Hf6SnGeN2 in C2/m, 2 + 2 superlattice by DFT (r2SCAN) -> ρ_calc 12.82 g cm⁻³, ⟨d_NN⟩ 2.360 Å, lattice parameter a 11.30 Å, cell length b 3.409 Å, cell length c 17.35 Å, β angle of the conventional unit cell 90.11 °
MnCoFe2 in P4/mmm, superlattice, 1/1 stacking by DFT (PBEsol) -> ρ_calc 8.665 g cm⁻³, ⟨d_NN⟩ 2.411 Å, lattice parameter a 2.768 Å, cell length c 5.642 Å, mean bond length at the Co site for 8-fold coordination 2.416 Å, mean bond length at the Mn site for 8-fold coordination 2.409 Å
Gd2Ir3Rh3C2 in R-3m, superlattice, 2/2 stacking by DFT (PBEsol) -> ρ_calc 14.14 g cm⁻³, ⟨d_NN⟩ 2.246 Å, lattice parameter a 5.879 Å, cell length c 28.81 Å, mean bond length at the Rh site for 2-fold coordination 2.063 Å, mean bond length at the Ir site for 2-fold coordination 2.096 Å
Na2NbCl2Br4 in C2/m by DFT (r2SCAN) -> ρ_calc 3.391 g cm⁻³, ⟨d_NN⟩ 2.564 Å, lattice parameter a 11.80 Å, cell length b 7.394 Å, cell length c 6.957 Å, β angle of the conventional unit cell 121.4 °
La2VWN4 in Pmmm, 3 + 3 superlattice by DFT (r2SCAN) -> ρ_calc 8.407 g cm⁻³, ⟨d_NN⟩ 2.140 Å, lattice parameter a 3.531 Å, cell length b 5.643 Å, cell length c 16.91 Å, mean bond length at the W site for 4-fold coordination 2.009 Å
MgHfZr in P21/m, 2 + 2 superlattice by DFT (r2SCAN) -> ρ_calc 7.066 g cm⁻³, ⟨d_NN⟩ 3.094 Å, lattice parameter a 8.563 Å, cell length b 3.216 Å, cell length c 10.70 Å, β angle of the conventional unit cell 110.3 °
ordered ScAgCuIn0.5Ga0.5 in P-4m2, superlattice, 2/2 stacking by DFT (r2SCAN) -> ρ_calc 7.591 g cm⁻³, ⟨d_NN⟩ 2.777 Å, lattice parameter a 4.560 Å, cell length c 12.99 Å, mean bond length at the In site for 8-fold coordination 2.843 Å, mean bond length at the Ga site for 8-fold coordination 2.756 Å
TiCdMg2 in P4/mmm by DFT (PBEsol) -> ρ_calc 4.513 g cm⁻³, ⟨d_NN⟩ 2.970 Å, lattice parameter a 4.200 Å, cell length c 4.358 Å, mean bond length at the Cd site for 12-fold coordination 3.007 Å
SrAuBi in P63mc by DFT (r2SCAN) -> ρ_calc 9.118 g cm⁻³, ⟨d_NN⟩ 3.029 Å, lattice parameter a 4.850 Å, cell length c 8.825 Å, mean bond length at the Sr site for 14-fold coordination 3.687 Å; vs experiment: a = 4.782, c = 8.64 Å (single crystal, 110 K, synchrotron single-crystal X-ray diffraction)
MnCrS4 in P-6m2, superlattice, 1/1 stacking by rev-vdW-DF2 -> ρ_calc 4.036 g cm⁻³, ⟨d_NN⟩ 2.277 Å, lattice parameter a 3.049 Å, cell length c 12.02 Å, mean bond length at the Cr site for 6-fold coordination 2.289 Å, mean bond length at the Mn site for 6-fold coordination 2.265 Å
Li2AgAuP4 in P1, superlattice, 2/2 stacking by DFT (PBEsol) -> ρ_calc 5.376 g cm⁻³, ⟨d_NN⟩ 2.337 Å, lattice parameter a 5.656 Å, cell length b 5.658 Å, cell length c 9.077 Å, mean bond length at the Au site for 2-fold coordination 2.372 Å
ordered GaBiSe0.5S0.5 in P2/m, superlattice, 2/2 stacking by HSE06+D3 -> ρ_calc 6.475 g cm⁻³, ⟨d_NN⟩ 2.504 Å, lattice parameter a 7.561 Å, cell length b 3.932 Å, cell length c 11.93 Å, β angle of the conventional unit cell 104.8 °